Calculated properties

Within HSEsol, Ag16Ge8Mg7Se32Sn [P-4] is found to have a volume per atom of 25.4 Å³ per atom.

Pt3Te [R-3] was studied in r²SCAN+D4, where its volume per atom equals 20.3 Å³ per atom.

Within optB86b-vdW, BiSbTe3 [P2/m] is found to have a volume per atom of 33.7 Å³ per atom.

Within r²SCAN+U+rVV10, CoHPO3·H2O [P1] is found to have a volume per atom of 11.6 Å³ per atom. As measured, CoPH3O4 (Pca21) has a volume of 10.02 Å³/atom (diffraction).

Within r2SCAN, N10Nb11Pt2 [P3m1] is found to have a volume per atom of 11.8 Å³ per atom.

Within r2SCAN, Bi7Gd17O36 [P3m1] is found to have a volume per atom of 14.6 Å³ per atom.

Within r2SCAN, C3Ti4Tl2 [P-3m1] is found to have a volume per atom of 14.2 Å³ per atom.

FeNbSn [F-43m] was studied in r2SCAN, where its volume per atom equals 18.3 Å³ per atom.